Simulation summary

| Compound | Space group | System | Method | Remark | Calculated bandgap [eV] | experiment |
|---|---|---|---|---|---|---|
| B1 In2 O12 P3 | #176 | - | r²SCAN+rVV10 | - | 4.9 | - |
| Ga1 Sb1 | - | - | optB88-vdW | - | 0.0 | band gap = 0.8 eV (80 K, optical absorption edge) |
| alpha′-NaV2O5 | - | - | revPBE | - | 0.7 | optical gap = 0.9 eV (single crystal, 300 K, ellipsometry) |
| H3 K1 O6 Se2 | #60 | - | AM05 | - | 4.8 | optical gap = 4.88 eV (single crystal, 293 K, optical absorption edge) |
| Cd1 Se4 Sn1 Tl2 | #121 | at the r2SCAN+rVV10 geometry | PBE0 | - | 1.7 | band gap = 1.32 eV (300 K, optical absorption) |
| orthorhombic LaInO3 | Pnma | on the r2SCAN structure | HSE06 hybrid DFT | - | 4.3 | - |
| K2EuSiSe5 | P21/c | - | HSEsol | - | 2.1 | band gap = 2.0 eV (monoclinic) |
| Cr1 K2 O4 | #62 | - | r²SCAN+rVV10 | - | 3.3 | - |
| corundum-type Mg4Ta2O9 | - | - | HSE06 hybrid DFT | - | 6.0 | - |
| defect chalcopyrite ZnGa2Se4 | - | at the r²SCAN equilibrium geometry | an optimally tuned hybrid with spin-orbit coupling | - | 2.8 | band gap = 2.2 eV (defect chalcopyrite, 298 K, approximate) |
| orthorhombic As2O5 | - | - | PBE0 | - | 4.5 | - |
| BaSrTi2O6 | Fm-3m | on the r2SCAN structure | DD-r²SCANH with spin-orbit coupling | - | 3.6 | Ba0.5Sr0.5TiO3 (alloy, Pm-3m): optical gap = 3.96 eV (film) |
| α-GeSe | #62 | at the r2SCAN+rVV10 geometry | HISS | - | 1.6 | band gap = 1.08 eV (powder, optical reflectance) |
| Se4 Sn2 Sr1 | #43 | - | PBE0 | it relaxed far from the starting structure | 2.7 | - |
| fluorite CdF2 | Fm-3m | - | r²SCAN+D3 | - | 3.8 | band gap = 7.8 eV (an indirect gap, at an unstated temperature) |
| α-InCl | P213 | on the r2SCAN+rVV10 structure | HSE06 with spin-orbit coupling | - | 2.6 | - |
| cristobalite-type BPO4 | - | - | r²SCAN0 | - | 10.8 | - |
| Bi3 Cs1 Se5 | #62 | at the r2SCAN+rVV10 geometry | CAM-B3LYP | - | 3.8 | - |
| wurtzite-stannite Li2CdGeS4 | - | at the r²SCAN equilibrium geometry | HSE06 hybrid DFT | - | 3.5 | optical gap = 3.1 eV (at an unstated temperature, by diffuse reflectance) |
| O1 Se1 Th1 | #129 | at the r²SCAN equilibrium geometry | LC-ωPBE | - | 6.1 | band gap = 1.65 eV (single crystal, single-crystal optical absorption) |
| Na2Ga2GeS6 | Fdd2 | - | vdW-DF3-opt2 | - | 2.5 | band gap = 3.1 eV (orthorhombic) |
| cotunnite-type BaH2 | - | - | GGA-PBEsol | - | 2.5 | - |
| monoclinic TlGaSe2 | - | at the r2SCAN+rVV10 geometry | HSE06 hybrid DFT | - | 1.8 | band gap = 1.93 eV |
| iridarsenite (IrAs2) | - | - | HSE06 hybrid DFT | - | 1.4 | optical gap = 1.0 eV (300 K, direct, approximate) |
| alpha-LiFePO4 | - | geometry optimized at the r²SCAN+U level | r²SCANh | - | 3.0 | - |
| monoclinic SrCrO4 | - | at the r²SCAN equilibrium geometry | HSE06 with spin-orbit coupling | - | 4.3 | band gap = 2.44 eV |
| Nd3Ga3Ge2O10S3 | P-62c | - | B3LYP | 4f levels left out | 4.8 | - |
| Ag2 K1 S3 Sb1 | #2 | at the r²SCAN equilibrium geometry | CAM-B3LYP | - | 5.3 | - |
| rock-salt RbF | Fm-3m | - | AM05 | - | 5.7 | band gap = 10.5 eV (rocksalt, 80 K, direct, Γ15(3/2)-Γ1 interband threshold, optical absorption) |
| As1 Na1 S2 | #14 | - | HSE06 hybrid DFT | - | 2.0 | band gap = 2.23 eV |
| OsAl2 | I4/mmm | - | r²SCAN+D3 | - | 0.5 | - |
| Cu1 Rb1 S3 Zr1 | #63 | at the r²SCAN equilibrium geometry | r²SCANh | - | 1.4 | band gap = 1.44 eV (diffuse reflectance) |